First-principles data

LiAlS2 in P3m1, +1.5% biaxial strain in the (0001) plane / hybrid DFT (HSE06) / computed direct band gap: 2.542 eV
CdZnC4N4S4 in I-4, tetragonal, under biaxial strain of +1.2% in the (001) plane / DFT-PBEsol / computed direct band gap: 3.700 eV
WMo3Te8 in Pmm2, +1% uniaxial strain along [001] / HSE06@PBE / computed direct band gap: 1.259 eV
NaCuZnTe2 in P-4m2, tetragonal / PBE+D3(BJ)+SOC / computed direct band gap: 0.341 eV
Ge / DFT (r2SCAN) / computed direct band gap: 0.368 eV
SnGeSSe in R3m, rhombohedral / PBE0@PBE / computed direct band gap: 0.863 eV
BaSrTi2O6 in R3m, rhombohedral / DFT-PBEsol / computed direct band gap: 2.047 eV [lab value: BaSrTi2O6 (alloy, Pm-3m): smallest direct gap = 3.96 eV (film, optical transmittance)]
In3Ga2AlN6 in Cm, monoclinic, at p = 12 GPa / DFT-PBE / computed direct band gap: 0.829 eV
Tl2N2O3S3 in Pm, monoclinic / HSE06@PBE / computed direct band gap: 1.743 eV
InGa3Te2Se2 in P3m1, trigonal, under biaxial strain of -2.4% in the (0001) plane / HSE06@PBE / computed direct band gap: 1.407 eV
rutile GeO2, +1.5% [110] uniaxial strain / GW (G₀W₀@LDA) / computed direct band gap: 3.043 eV [lab value: unstrained GeO2 (rutile, P42/mnm): band gap = 4.6 eV]
LiAgSe in P4/nmm, tetragonal, under biaxial strain of -1% in the (001) plane / PBE0 / computed direct band gap: 2.618 eV
CsGaS2-mC16 / DFT-PBE / computed direct band gap: 3.009 eV
HfS2 in Fd-3m, cubic, under biaxial strain of +2% in the (111) plane / GLLB-SC / computed direct band gap: 1.653 eV
SnSi5C6 in R3, rhombohedral / PBE+D3(BJ) / computed direct band gap: 2.741 eV
Li8PbO6 in R-3, rhombohedral, -1.6% [0001] uniaxial strain / PBE0@PBE / computed direct band gap: 4.971 eV